Simulation summary

Task: estimate the HSE result for W2Ni (Cmmm) (on the lattice of W2Mo).
Answer: computed energy band gap 0.0 eV

Task: estimate the LDA result for Mg₂CdO₃ (No. 164) (under an applied pressure of 2 GPa).
Answer: computed E_g (direct) 2.420 eV

Q: What does r²SCAN give for InAl2PAs2 (Imm2) (at 0.5 GPa)?
A: The lattice constant a is 4.059 Å, the cell length b is 12.12 Å, the c lattice constant is 5.739 Å, the density is 4.112 g cm⁻³, the mean nearest-neighbour distance is 2.420 Å and the shortest center-to-vertex distance in the Al coordination polyhedron is 2.358 Å.

Task: estimate the GGA-PBEsol result for Mo₂P₃ (No. 187) ((0001)-plane biaxial strain: +1.5%).
Answer: lowest zone-center optical phonon frequency (negative if imaginary) 142.5 cm-1

Q: What does r²SCAN give for B2 FeSi (under an applied pressure of 6 GPa)?
A: The near-Fermi-level density of states (DOS, window half-width ≈ 0.2 eV) is 0.322 states/eV per atom, the ⟨v_F⟩ is 1.686 10⁵ m/s, the G_H is 146.5 GPa, the Young's modulus (Voigt–Reuss–Hill average) is 377.7 GPa, the C11 is 536.0 GPa and the C12 is 179.4 GPa.
In the lab, FeSi (P213) at ambient pressure shows a shear modulus of 116.5 GPa (ultrasonic interferometry with synchrotron X-rays) and a Young's modulus of 310 GPa.

Task: estimate the GGA-PBEsol result for RhCu₂Al₂ (No. 8) (remark: without LO-TO splitting).
Answer: highest Γ-point phonon frequency 370 cm-1

Task: estimate the r²SCAN result for BeMg4Se5 (I-4).
Answer: low-frequency dielectric constant 7

Task: estimate the GGA-PBEsol result for RhNiCuIn (No. 216).
Answer: formation energy from the elements -0.1 eV/atom

Q: What does HSE give for RbKS (No. 216)?
A: The computed E_g (direct) is 3.481 eV.

Q: What does rSCAN give for P2Se (P21/m)?
A: The computed E_g (direct) is 0.638 eV.

Q: What does GGA-PBEsol give for ZrRuSi (No. 62)?
A: The compression modulus is 196 GPa.

Task: estimate the PET-OMAD-S (machine-learned potential) result for permingeatite (Cu₃SbSe₄).
Answer: formation energy from the elements -0.2 eV/atom
Experimentally, it has a formation enthalpy of -178.6 kJ/mol (powder, 298 K, EMF).